DFT results

crystal & space group & system & functional & result & measured \\
\hline
Sn$_{3}$Si$_{2}$C & I$\bar{4}$m2 & - & r²SCAN & electronic density of states near the Fermi level (within about 0.2 eV) 0.053 states/eV per atom & - \\
fcc nickel & - & - & PBE & electronic density of states near the Fermi level (within about 0.2 eV) 1.708 states/eV per atom; average v$_{F}$ 2.749 10⁵ m/s; DOS spin polarization near E$_{F}$ -79.62 %; largest atomic spin magnetic moment 0.606 μB & ordered moment 0.62 μB (for Ni, neutron scattering) \\
WSnO4 & P4/mmm & -2.4% biaxial strain in the (110) plane & PBE & electronic density of states near the Fermi level (within about 0.2 eV) 0.638 states/eV per atom; ⟨σ$_{∥}$⟩ (tension positive) -13.72 GPa & - \\
TiWS$_{2}$Se$_{2}$ & P$\bar{6}$m2 & - & optB88-vdW & electronic density of states near the Fermi level (within about 0.2 eV) 0.141 states/eV per atom & - \\